Simulation summary

Sc2CuRu (P4/mmm) was studied in PET-OMAD-S (machine-learned potential), where its atomic volume equals 16.1 A^3/atom.
TlGaAl3As5 (Imm2) was studied in r2SCAN, where its atomic volume equals 24.2 A^3/atom.
tetragonal Pb₅Sb₂OTe (P4/mmm, #123) was studied in r2SCAN+rVV10, where its atomic volume equals 29.9 A^3/atom.
rhombohedral AgAlF₆ (R3̄, #148) was studied in r2SCAN+D3(BJ)-ATM, where its atomic volume equals 11.6 A^3/atom.
Within HSE06, wurtzite InP (-2.4% uniaxial strain along [11-20]) is found to have an atomic volume of 25.4 A^3/atom. As measured, unstrained InP (F-43m) has a volume of 25.03 Å³/atom (diffraction).
tetragonal WAuNi₂ (I4̄m2, #119) was studied in MACE-MPA-0 (machine-learned potential), where its atomic volume equals 13.7 A^3/atom.
Within MACE-MPA-0 (machine-learned potential), RbNa2AgO2 (Pnnm) is found to have an atomic volume of 20.1 A^3/atom.
Within LDA, orthorhombic In₅Sb₃Se₃ (Pmm2, #25) is found to have an atomic volume of 32.4 A^3/atom.
Within PET-OMAD-S+D3(BJ) (machine-learned potential), tetragonal BeZnO₂ (I4̄2d, #122) (+1.5% biaxial strain in the (100) plane) is found to have an atomic volume of 8.9 A^3/atom.
Within HSE06, tetragonal YZn₂Ge (P4/mmm, #123) is found to have an atomic volume of 19.0 A^3/atom.
Si (C2/m) was studied in PBEsol, where its atomic volume equals 20.8 A^3/atom. Measurements on Si (Fd-3m) find a volume of 20.02 Å³/atom (300 K, diffraction).
Within r2SCAN, Cu2Pt (Fd-3m) is found to have an atomic volume of 12.6 A^3/atom.
trigonal KCdSbCl₆ (P312, #149) (-3% biaxial strain in the (0001) plane) was studied in HSE06, where its atomic volume equals 31.3 A^3/atom.
rock-salt GeTe was studied in LDA, where its atomic volume equals 25.4 A^3/atom. Experiment gives it a volume of 27.16 Å³/atom (diffraction).
Within PBEsol, orthorhombic In₂Ga₄AlN₇ (Imm2, #44) is found to have an atomic volume of 12.3 A^3/atom.
Within PET-OMAD-S (machine-learned potential), α-Sn (Fd3̄m, #227) (at 1 GPa) is found to have an atomic volume of 34.0 A^3/atom. Experimentally, Sn (Fd-3m) at ambient pressure has a volume of 34.19 Å³/atom (diffraction).
trigonal NbWSi₂C₄ (P3m1, #156) was studied in AM05, where its atomic volume equals 11.7 A^3/atom.
Within PET-OMAD-S (machine-learned potential), trigonal NbV₂SiC₄ (P3m1, #156) is found to have an atomic volume of 11.7 A^3/atom.
orthorhombic ScPtZn (Cmcm, #63) was studied in HSE06, where its atomic volume equals 17.3 A^3/atom.
Within PBEsol, orthorhombic Ga₂AlN₃ (Imm2, #44) is found to have an atomic volume of 11.1 A^3/atom.
tetragonal LaFeNiSi₂ (I4̄m2, #119) was studied in PBEsol, where its atomic volume equals 15.8 A^3/atom.
Within PBEsol, tetragonal VCo₃Al₂ (P4/mmm, #123) (-1.2% uniaxial strain along [001]) is found to have an atomic volume of 11.4 A^3/atom.
Within r2SCAN, γ-Ge₃N₄ (Fd3̄m, #227) (+1.5% uniaxial strain along [111]) is found to have an atomic volume of 10.0 A^3/atom.
tetragonal WCo₃Al₂ (P4/mmm, #123) (+1.5% biaxial strain in the (001) plane) was studied in EAM (force field) (remark: doubtful: it relaxed to a cell whose proportions differ from the given one's by over 8%), where its atomic volume equals 13.9 A^3/atom.
Within PET-MAD-S 1.6 (machine-learned potential), orthorhombic Fr₂RbBiH₃F₃ (Fmm2, #42) is found to have an atomic volume of 24.2 A^3/atom.
monoclinic ordered Mg₀.₇₅Zn₀.₂₅Se₀.₂₅Te₀.₇₅ (Cm, #8) (+0.75% biaxial strain in the (100) plane) was studied in HSE06, where its atomic volume equals 31.0 A^3/atom.
Within PET-MAD-S 1.6 (machine-learned potential), orthorhombic Zr₄CN (Cmmm, #65) is found to have an atomic volume of 16.6 A^3/atom.
Within PET-MAD-S 1.6 (machine-learned potential), cubic LiMoOsAl (F4̄3m, #216) is found to have an atomic volume of 13.8 A^3/atom.
Within rev-vdW-DF2, tetragonal ScHfTi₂Sb₂ (I4mm, #107) is found to have an atomic volume of 20.3 A^3/atom.
Within PET-OMat-S (machine-learned potential), tetragonal LaHf₂Ga₂ (I4/mmm, #139) is found to have an atomic volume of 23.4 A^3/atom.
Within HSE06, NaYRuH6 (F-43m) is found to have an atomic volume of 9.4 A^3/atom.
Within HSE03, orthorhombic ordered TiTaSi₀.₂₅Ge₀.₇₅ (Amm2, #38) is found to have an atomic volume of 16.8 A^3/atom.